First-principles data

formula & space group & theory & bulk modulus [GPa] & lab value \\
\hline
ZrIn & P4/mmm & r²SCAN & 101 & - \\
PdAuRe2N4 & P-3m1, No. 164 & r²SCAN & 281 & - \\
Au4Ga2Ge7 & Amm2, No. 38 & r²SCAN & 80 & - \\
LaNiIr & Imma, No. 74 & r²SCAN & 148 & - \\
InVO2 & C2/m & r²SCAN & 129 & - \\
GdIn7TeSe19 & P1, No. 1 & r2SCAN+rVV10 & 17 & - \\
Ni6IrCu & P4/nmm, No. 129 & r²SCAN & 225 & - \\
Ca5YGe3 & Imm2 & r²SCAN & 43 & - \\
Mg3HgB6O13 & Cmc2_1, No. 36 & r²SCAN & 175 & - \\
A15 Zr3Au & Pm-3n & r²SCAN & 124 & - \\
GaSb3O6 & P-1, No. 2 & r²SCAN & 30 & - \\
TiTaW2C4 & P-3m1 & r²SCAN & 346 & - \\
CdZn3Te4 & I-42m & r2SCAN+rVV10 & 50 & - \\
GeSeS & C2/c, No. 15 & r2SCAN+D4 & 16 & - \\
KCa13Sb7 & P4/nmm, No. 129 & r2SCAN+rVV10 & 34 & - \\
pyrite-type ZnO2 & - & PBEsol & 159 & ZnO2 (Pa-3): bulk modulus 174 GPa (nanostructure, compression to 36 GPa at room temperature) \\
Ba4Ti6O13N & Fmm2, No. 42 & r²SCAN & 143 & - \\
CrO2 & Pbca, No. 61 & r²SCAN & 219 & CrO2 (P42/mnm): bulk modulus 235 GPa (powder, high-pressure X-ray diffraction) \\
Bi2ZnO4 & P2_1/c, No. 14 & r2SCAN+rVV10 & 53 & - \\
1T-CrTe2 & P-3m1 & r2SCAN+D4 & 37 & - \\
TeSeO4 & Pmc2_1, No. 26 & r²SCAN & 27 & - \\
Zr3GaC2Sb & R3m, No. 160 & PBEsol & 135 & - \\
In2GaTe3 & P-3m1, No. 164 & r2SCAN+rVV10 & 24 & - \\
V3Be2Si & Cmcm & r²SCAN & 182 & - \\